DFT results

half-Heusler TiCoAs, applied [001]–[110] shear of +1.5%; DFT (PBEsol); calculated bandgap energy 1.30 eV
AlInMnNi (P4/mmm), +3% biaxial strain in the (001) plane, other dimensions held; DFT (PBE); magnetic moment 0.76 Bohr magnetons per atom
rhombohedral ordered Mg0.5Zn0.5O (R3m), (0001) in-plane biaxial strain of +0.8%; DFT (PBE); lowest q = 0 optical phonon frequency ν_opt (minus sign if imaginary) 120.3 cm^-1; orientationally averaged electronic relative permittivity ε_r,∞ 3.854
Na2S (P63/mmc), at 4 GPa; PBEsol+D3(BJ); atomic volume 16.8 Å³/atom; vs experiment: Na2S (Fm-3m) at ambient pressure: volume 23.39 Å³/atom (diffraction)
orthorhombic intermetallic Fe3Co5 (Pmm2); MEAM (force field); polycrystalline shear modulus in the Voigt-Reuss-Hill approximation 78.01 GPa; VRH-averaged elastic modulus E 208.9 GPa; isotropic Poisson ratio (VRH) 0.339; speed of sound (longitudinal, polycrystalline) 6.181 km/s; polycrystalline shear wave velocity 3.049 km/s; Debye temperature from elastic wave velocities 452.4 K
CrFePtAu (Pmm2); rSCAN; electronic density of states near the Fermi level (within about 0.4 eV) 0.571 states/eV per atom; maximum site-projected spin moment 3.600 μB
cubic Mg4SnSiO8 (F-43m), -2.4% equibiaxial strain in (001), other strain components zero; DFT (PBEsol); electron effective mass m* 0.35 mₑ
hexagonal intermetallic Ru2Pt (P-62m); TPSS; electronic density of states near the Fermi level (within about 0.2 eV) 1.176 states/eV per atom
TiSnSi2O8 (P-4m2); HSE03; calculated bandgap energy 5.12 eV
hexagonal palladium silicide Pd3Si2 (P-6m2); PET-OMat-S (machine-learned potential) (remark: doubtful: the cell is unstable against strain in DFT); C11 180.9 GPa; C12 172.6 GPa; C13 131.3 GPa; C33 171.7 GPa; C44 -88.81 GPa
BaCaSn2O6 (P4/mmm); rigid-ion Morse (force field); C44 82.64 GPa; isotropic Poisson ratio (VRH) 0.259; speed of sound (longitudinal, polycrystalline) 6.615 km/s; polycrystalline shear wave velocity 3.773 km/s; Debye temperature from elastic wave velocities 524.6 K
orthorhombic gallium aluminum antimonide GaAl2Sb3 (Imm2); PET-OMat-S (machine-learned potential); bulk modulus 48 GPa
HfZr2WI12 (R-3m); DFT (PBEsol); ΔH_f -0.67 eV per atom
trigonal ordered Ge0.125Si0.875C (P3m1), ε = +1.5% along [0001], all other strain components zero; PET-OMAD-S (machine-learned potential); E_strain 3.718 meV per atom; uniaxial normal stress (compression negative) 7.420 GPa
trigonal GeBi2Sb2Se7 (P3m1); HSE06@PBE (remark: doubtful: the step to a band edge, which was taken from another method's bands, may not hold here); calculated direct gap E_g,dir 0.288 eV
Mn4HgPb (P-6m2); DFT (PBEsol); magnetic moment 0.03 Bohr magnetons per atom
monoclinic Hf3ZrC2N2 (Pm), +1% strain applied along the [001] axis; DFT (PBEsol); electronic density of states near the Fermi level (within about 0.2 eV) 0.251 states/eV per atom; E_strain 1.659 meV per atom; uniaxial normal stress (compression negative) 4.475 GPa
Be4AgZn (F-43m); DFT (PBE); ΔH_f 0.02 eV per atom
cubic copper zinc oxide Cu3ZnO4 (Pm-3m); SevenNet-l3i5 (machine-learned potential); atomic volume 9.6 Å³/atom
ZrSiO4 (P2); vdW-DF-cx (remark: doubtful: it includes the strain energy of another functional's geometry); ΔH_f -2.95 eV per atom; vs experiment: ZrSiO4 (zircon, I41/amd): formation enthalpy -3.4959 eV/atom (298 K)
orthorhombic cadmium lead selenide Cd3PbSe4 (Amm2); HSE06 hybrid DFT; calculated direct gap E_g,dir 1.783 eV
rhombohedral strontium calcium rhodium oxide SrCaRh3O8 (R3m); DFT (PBEsol); electronic density of states near the Fermi level (within about 0.4 eV) 0.557 states/eV per atom; spin polarization near the Fermi level -7.53 %; maximum site-projected spin moment 0.095 μB
rhombohedral ordered Sc0.8Al0.2N (R-3m), (0001) in-plane biaxial strain of +3%; MACE-MPA-0+D3(BJ) (machine-learned potential); E_strain 29.76 meV per atom; mean biaxial stress (tension positive) 14.10 GPa
rhombohedral GeS (R3m), (0001) in-plane biaxial strain of +0.75%; r2SCAN meta-GGA (remark: doubtful: it relaxed to a cell whose proportions differ from the given one's by over 8%); atomic volume 21.1 Å³/atom; vs experiment: unstrained GeS (Pnma): volume 20.54 Å³/atom (diffraction)